crystal; space group; case; functional; remark; result; lab value
Pd3V2Nb; P4/mmm, No. 123; -; hybrid DFT (HSE06); -; theoretical VBM–CBM gap 0.0 eV; -
CuIr3Y2; R-3m, No. 166; -; DFT (LDA); -; mean density of states in a window of roughly ±0.2 eV centred on EF 0.706 states/eV per atom; -
Pt2Cs4S2TeSe; Cm, No. 8; -; DFT (LDA); doubtful: it includes the strain energy of another functional's geometry; formation energy from the elements -1.0 eV per atom; -
Al5InAs6; C222, No. 21; -; optPBE-vdW; -; directional harmonic mean hole mass ⟨1/mh*⟩⁻¹ 0.246 m₀; -
ordered MoGe0.5Si1.5; P4/mmm, No. 123; -; DFT (r2SCAN); -; cell volume per atom 14 A^3/atom; -
InCu2Ag; Ama2, No. 40; -; DFT (r2SCAN); -; mean density of states in a window of roughly ±0.2 eV centred on EF 0.305 states/eV per atom; -
trigonal BaSi2; P-3m1; -; hybrid DFT (HSE06); without LO-TO splitting; highest optical phonon frequency at Γ 411 cm⁻¹; BaSi2 (orthorhombic, Pnma): highest zone-centre phonon = 486 cm⁻¹ (film, Raman microscopy)
Cd2Cs2SSe2; C2/m, No. 12; under biaxial strain of +2% in the (100) plane, other dimensions fixed; SevenNet-0+D3(BJ) (machine-learned potential); without LO-TO splitting; highest optical phonon frequency at Γ 279 cm⁻¹; -
Ag4BC; P4/mmm, No. 123; -; hybrid DFT (HSE06); -; mean density of states in a window of roughly ±0.2 eV centred on EF 0.401 states/eV per atom; -
Co2ZnGe2; P-3m1; -; SevenNet-l3i5 (machine-learned potential); -; softest optical mode frequency at q = 0 (negative if unstable) 117.1 cm⁻¹; -
Cd3Mg3S4Te2; P3m1; -; PET-OMat-S (machine-learned potential); -; bulk modulus B 45 GPa; -
Zn2Hg4S3Se3; P3m1, No. 156; -; Stillinger-Weber (force field); -; bulk modulus B 67 GPa; -
MgHgZnSe3; P3m1; -3% biaxial strain in the (11-20) plane, other dimensions held; PET-MAD-S 1.6 (machine-learned potential); -; "ΔE vs. the undeformed cell 17.76 meV/atom; average in-plane stress (σxx + σyy)/2 (tensile > 0) -3.844 GPa"; -
AlB7P8; P3m1, No. 156; -; DFT (PBEsol); -; bulk modulus B 150 GPa; -
ordered Al0.25In0.75Te; I422, No. 97; -; DFT (LDA); -; ω_max(Γ) of the simulation cell 185.3 cm⁻¹; -
Sn2CaSr5O2; I4/mmm, No. 139; -; hybrid DFT (HSE06); -; formation energy from the elements -1.6 eV per atom; -